DFT (PBEsol) predicts that LiMnRhO4 [No. 74] (-1% uniaxial strain along [100]) has a lattice constant a of 5.659 Å, a lattice constant b of 6.083 Å, a lattice constant c of 8.212 Å, a density of 5.375 g/cm³, a mean distance to the nearest neighbour of 1.924 Å and a shortest distance from Mn to its first shell of neighbours of 1.896 Å.
DFT (PBEsol) predicts that WMoO6 [No. 123] (at 2.5 GPa) has a lattice constant a of 3.786 Å, a lattice constant c of 7.572 Å, a density of 5.748 g/cm³, a mean distance to the nearest neighbour of 1.891 Å, a shortest distance from O to its first shell of neighbours of 1.888 Å and a longest distance from O to its first shell of neighbours of 1.898 Å.
DFT (PBEsol) gives BiSb [P2/c] (-0.5% biaxial strain in the (001) plane) a lattice constant a of 4.527 Å, a lattice constant b of 8.825 Å, a lattice constant c of 7.674 Å, a density of 8.568 g/cm³, a mean distance to the nearest neighbour of 2.964 Å and a shortest distance from Sb to its first shell of neighbours of 2.927 Å. Measurements on unstrained BiSb (R-3m) find a density of 8.392 g/cm³ (284.15 K, specific gravity of Bi-Sb alloy).
DFT (PBEsol) gives Lu2Zn17 [R-3m] a lattice constant a of 8.750 Å, a lattice constant c of 12.83 Å, a density of 8.560 g/cm³, a mean distance to the nearest neighbour of 2.566 Å, a shortest distance from Zn to its first shell of neighbours of 2.483 Å and a longest distance from Zn to its first shell of neighbours of 3.078 Å. Measurements on Lu2Zn17 (R-3m) find a = 8.922, c = 13.102 Å (diffraction).
r2SCAN meta-GGA gives HfTaTi2O8 [No. 47] a lattice constant a of 3.076 Å, a lattice constant b of 6.628 Å, a lattice constant c of 6.703 Å, a density of 7.086 g/cm³, a mean distance to the nearest neighbour of 1.999 Å and a shortest distance from Ti to its first shell of neighbours of 1.976 Å.
PBE+U gives Cs2TlFeF6 [Fm-3m] a lattice constant a of 9.377 Å. In the lab, Cs2TlFeF6 (Fm-3m) shows a = 9.222 Å (cubic elpasolite).
DFT (PBEsol) gives a two-dimensional structure of CuSnO2 a lattice constant a of 3.781 Å, a mean distance to the nearest neighbour of 2.000 Å, a height between the outermost atoms of 1.533 Å, a shortest distance from Cu to its first shell of neighbours of 1.921 Å and a longest distance from Cu to its first shell of neighbours of 1.921 Å.
DFT (PBE) predicts that CdZnAs4 [No. 22] has a lattice constant a of 4.600 Å, a lattice constant b of 10.94 Å, a lattice constant c of 11.50 Å, a density of 5.480 g/cm³ and a mean distance to the nearest neighbour of 2.530 Å.